Computed values

Q: What does LAK give for SiSn (space group R3m) (-2.25% uniaxial strain along [11-20], other dimensions held)?
A: The N(E) within ~0.2 eV of EF is 0.067 states/eV per atom, the total energy per atom referenced to zero strain is 5.280 meV/atom and the σ (uniaxial, tension positive) is -2.652 GPa.

Task: estimate the PW91 result for Mn3Co3AsP2 (space group P-62m) (strained +6.75% in shear between [1-100] and [11-20]).
Answer: magnetic moment per atom 1.00 Bohr magnetons per atom

Q: What does DFT (r2SCAN) give for MoVSe4 (space group P-6m2)?
A: The max. atomic spin moment ms is 1.058 μB.

Task: estimate the DFT (PBE) result for rhombohedral barium titanate (remark: without LO-TO splitting).
Answer: highest-frequency Γ mode without LO–TO splitting 542 cm^-1
When it is measured, the highest zone-centre phonon is 522 cm⁻¹ (single crystal, Raman scattering).

Task: estimate the DFT (PBEsol) result for WC-type MoN (space group P-6m2) (-1% biaxial strain in the (10-10) plane).
Answer: cell parameter along the c axis 2.797 Å, density ρ 9.346 g/cm^3, average distance from each atom to its closest neighbor 2.151 Å, shortest N–neighbor distance in the first coordination shell 2.151 Å, longest N–neighbour distance in the first coordination sphere 2.163 Å and out-of-plane strain normal to (10-10) 0.695 %
Experimentally, unstrained MoN (Bh (WC type), P-6m2) has a = 2.86, c = 2.8 Å. Experimentally, unstrained MoN (hexagonal) has a density of 9.18 g/cm³ (theoretical density).

Task: estimate the HSE06@PBE result for yttrium oxide (Y2O3) (space group Pbcn).
Answer: calculated smallest direct gap 6.145 eV
When Y2O3 (cubic, Ia-3) is measured, the band gap is 5.6 eV.

Task: estimate the DFT (PBE) result for MnFeSe2 (space group P-3m1).
Answer: magnetic moment per atom 1.25 Bohr magnetons per atom

Task: estimate the PET-MAD-S 1.6 (machine-learned potential) result for CdSnSTe (space group P3m1).
Answer: frequency of the lowest Γ-point optical mode (negative values denote imaginary frequencies) 18.04 cm^-1

Q: What does EAM (force field) give for TiCo2Al2 (space group I4/mmm)?
A: The atomic volume is 14.4 Å^3/atom.

Q: What does GFN1-xTB (tight binding) give for In2AlP3 (space group I-4m2) (remark: without LO-TO splitting)?
A: The highest-frequency Γ mode without LO–TO splitting is 365 cm^-1.

Q: What does DFT (LDA) give for RbPbBr3 (space group Pm-3m) (at 2 GPa)?
A: The unit cell dimension a is 5.621 Å, the density ρ is 4.978 g/cm^3 and the average distance from each atom to its closest neighbor is 3.043 Å.

Q: What does DFT (PBE) give for Zr2Pd5Zn5 (space group Cm)?
A: The atomic volume is 16.5 Å^3/atom.